Simulation summary

1. C54 TiSi2 (Fddd): DFT-PBEsol average volume per atom 13.8 Å3/atom; vs observed: volume 14.14 Å³/atom (diffraction)
2. HfZrGe2O8 (I-4m2): DFT-r2SCAN (remark: doubtful: it includes the strain energy of another functional's geometry) E_form -2.83 eV/atom
3. sodium ferrite (R-3m), (11-20)-oriented surface, 4.3 Å film: DFT (LDA) average nearest-neighbor distance ⟨d_NN⟩ 1.945 Å, slab thickness d between the centres of the outermost atoms 3.444 Å, minimum distance between any two atoms 1.801 Å
4. alpha-thallium, (11-20)-oriented surface, 10.3 Å film: DFT-PBE (remark: doubtful: it includes the strain energy of another functional's geometry) surface energy γ 0.33 J m⁻²; vs observed: Tl (phase not stated): mean surface energy 0.562 J/m² (545 K, in vacuum or argon)
5. CdHgBeTe3 (P3m1), (11-20)-oriented surface, 8.9 Å film: HSE06@PBE computed direct band gap 1.870 eV
6. Mg3Cu5 (Amm2): PET-MAD-S 1.6 (machine-learned potential) bulk modulus 83 GPa
7. GaAlN2 (R-3m): PBE0 computed largest eigenvalue gap in the neighborhood of the Fermi level 4.186 eV, computed occupied-unoccupied gap 4.186 eV
8. boron nitride (Fmm2), nanosheet, 3 layers: DFT (LDA) electron affinity 2.32 eV; vs observed: BN (cubic, F-43m): electron affinity -0.3 eV
9. ScInN2, thin film exposing the (11-20) face, about 8 Å thick ({110} on the underlying cubic axes), with Sb for the outermost N: DFT-PBE work function 4.10 eV
10. orthorhombic MgSiN2 (Pna21), (100) surface, 5.3 Å film: DFT-PBE computed direct band gap 2.536 eV; vs observed: MgSiN2 (Pna21): smallest direct gap 6.35 eV (film, optical transmittance)
11. WSSe, Cl_{S} in a sheet, 1 in 12: DFT-PBEsol (remark: doubtful) work function 3.72 eV
12. BST50 (Fm-3m): DFT-HSE06 computed band gap E_g 3.29 eV; vs observed: Ba0.5Sr0.5TiO3 (alloy, Pm-3m): optical gap 3.05 eV (film, spin-coated at 5500 rpm on Si, annealed at 850 C, Tauc plot from reflectance)
13. ThAgPO (P4/nmm), (100) surface, 4.0 Å film: DFT-r2SCAN average nearest-neighbor distance ⟨d_NN⟩ 2.396 Å, slab thickness d between the centres of the outermost atoms 2.277 Å, minimum distance between any two atoms 2.246 Å
14. TaP (P-6m2), (11-20) surface, 6.6 Å film: DFT-PBE computed band gap E_g 0.00 eV; vs observed: bulk TaP (I41md): band gap 0 eV (metallic, no gap)
15. B1 lead telluride, (001)-oriented surface, 6.4 Å film: HSE06@PBE computed band gap E_g 1.50 eV; vs observed: bulk PbTe (Fm-3m): band gap 0.3 eV (approximate)
16. Ni2SSe (P-6m2): PET-OMat-S (machine-learned potential) lowest Γ-point phonon frequency excluding acoustic modes (imaginary reported as negative) 96.95 cm⁻¹